Simulation summary

Compound & Space group & Case & Method & Result & observed \\
\hline
HfV3C4 & Pmm2, No. 25 & - & DFT (PBEsol) & energy of formation 0.04 eV per atom & - \\
PrAuSn & P63mc, No. 186 & - & optPBE-vdW & net moment 0.72 μB per atom & - \\
orthorhombic CaF2 & - & - & DD-RSH-CAM & calculated band gap 13.73 eV & CaF2 (Fm-3m): band gap = 11.6 eV \\
Lu4CNO2 & I4/mmm, No. 139 & - & r2SCAN meta-GGA & density 11.80 g/cm³; mean distance to the nearest neighbour 2.360 Å; lattice constant a 4.752 Å; lattice constant c 9.443 Å; mean distance from the Lu site to its 6 nearest neighbours 2.371 Å & - \\
beta-cristobalite SiO2 & I-42d & +1.6% biaxial strain in the (001) plane & HSE06 hybrid DFT & volume 15.9 Å³ per atom & unstrained SiO2 (P3221): volume = 12.55 Å³/atom (diffraction) \\
ordered Ti0.5Zr0.5WSi & I4mm, No. 107 & - & HSE06 hybrid DFT & density of states within about 0.2 eV of the Fermi level 0.354 states/eV per atom & - \\
Ni2In & Fd-3m, No. 227 & at the lattice parameters of Cu2In & DFT (PBEsol) & net moment 0.00 μB per atom & - \\
SrAlGaB2O7 & R3, No. 146 & biaxially strained by +1.5% in the (0001) plane & DFT (PBEsol) & lowest optical phonon at the zone centre (negative if imaginary) 31.10 cm⁻¹ & - \\